K4Li3Be3(BF4)F12 (Cc) by r²SCAN, of the electrons alone, at long wavelengths → birefringence δ 0.002, RI 1.309
LiSi₅BO₁₂ (#4) by r²SCAN, of the electrons alone, at long wavelengths → birefringence δ 0.017, RI 1.459
cristobalite-like BPO₄ by r²SCAN, of the electrons alone, at long wavelengths → birefringence δ 0.008, RI 1.600 [measured: size of the birefringence 0.0056 (at 589 nm), refractive index 1.597 (high-cristobalite type, at 589 nm, mean index)]
elpasolite K₂NaAlF₆ by r²SCAN, of the electrons alone, at long wavelengths → birefringence δ 0.000, RI 1.399 [measured: refractive index 1.376 (at 589 nm)]
Re2O5(SO4)2 (Pbcm) by r²SCAN, of the electrons alone, at long wavelengths → birefringence δ 0.274, RI 1.889
Li₃Ca₂MgAs₃ (#160) by r²SCAN, of the electrons alone, at long wavelengths → birefringence δ 0.143, RI 2.763
AgPb₂InS₄ (#12) by r²SCAN, of the electrons alone, at long wavelengths → birefringence δ 0.120, RI 3.350
NaHg₂TaF₈ (#10) by HSE06, of the electrons alone, at long wavelengths → birefringence δ 0.220, RI 1.461
P2S3 (C2) by r²SCAN, of the electrons alone → birefringence δ 0.660, RI 2.392
K₂PdCl₄ (#123) by r²SCAN, of the electrons alone, at long wavelengths → birefringence δ 0.157, RI 1.654 [measured: refractive index 1.523 (at 589 nm, along c)]
PbNi(CN)₄ (#13) by r²SCAN, of the electrons alone → birefringence δ 0.295, RI 1.890
SrSO₄ (#14) by r²SCAN, of the electrons alone, at long wavelengths → birefringence δ 0.038, RI 1.628 [measured: SrSO4 (celestine, Pnma): size of the birefringence 0.009 (at 589 nm, gamma minus alpha); SrSO4 (celestite, Pnma): refractive index 1.6237 (at 589 nm, anisotropic crystal)]
CaBr₂Cl₄ (#10) by r²SCAN, of the electrons alone, at long wavelengths → birefringence δ 0.930
LiPb₂InSe₄ (#12) by r²SCAN, of the electrons alone, at long wavelengths → birefringence δ 0.293, RI 3.381
CsTlTe₃ (#44) by r²SCAN, of the electrons alone, at long wavelengths → birefringence δ 1.669, RI 3.530
LiAgZnS₂ (#10) by r²SCAN, of the electrons alone, at long wavelengths → birefringence δ 0.165, RI 2.531
TlF (#216) by r²SCAN, of the electrons alone, at long wavelengths → birefringence δ 0.000, RI 1.823 [measured: TlF (Pbcm): refractive index 2.055 (at 589 nm)]
stannite-type Cu₂HgGeS₄ by r²SCAN, of the electrons alone, at long wavelengths → birefringence δ 0.060, RI 3.212
SrCuScS₃ (#63) by r²SCAN, of the electrons alone, at long wavelengths → birefringence δ 0.295
Rb₂SbCl₅ (#107) by r²SCAN, of the electrons alone, at long wavelengths → birefringence δ 0.138, RI 1.709
LaO(IO₃) (#29) by r²SCAN, of the electrons alone, at long wavelengths → birefringence δ 0.096, RI 2.054
Li₂ZnI₄ (#31) by r²SCAN, of the electrons alone, at long wavelengths → birefringence δ 0.017, RI 1.876
GePSeS₂ (#14) by r²SCAN, of the electrons alone, at long wavelengths → birefringence δ 0.328, RI 2.685
Na2Pd(CN)4 (I-4) by HSE06, of the electrons alone, at long wavelengths → birefringence δ 0.206, RI 1.502
RbI₂Br (#62) by r²SCAN, of the electrons alone, at long wavelengths → birefringence δ 0.680, RI 2.088
K₃Au₃Sb₂ (#166) by r²SCAN, of the electrons alone, at long wavelengths → birefringence δ 0.366, RI 3.135
La₃LuSe₆ (#58) by r²SCAN, of the electrons alone, at long wavelengths → birefringence δ 0.056, RI 2.800
ordered SrI₀.₅Cl₁.₅ (#224) by r²SCAN, of the electrons alone → birefringence δ 0.000, RI 1.734
TlLuS₂ (#166) by r²SCAN, of the electrons alone, at long wavelengths → birefringence δ 0.138, RI 2.615
K₂PdBr₆ (#87) by r²SCAN, of the electrons alone, at long wavelengths → birefringence δ 0.192, RI 2.345
Tl₂SnSb₂Se₆ (#147) by r²SCAN, of the electrons alone → birefringence δ 0.349, RI 3.167
CdSn₄Te₅ (#156) by r²SCAN, of the electrons alone, at long wavelengths → birefringence δ 0.677, RI 4.838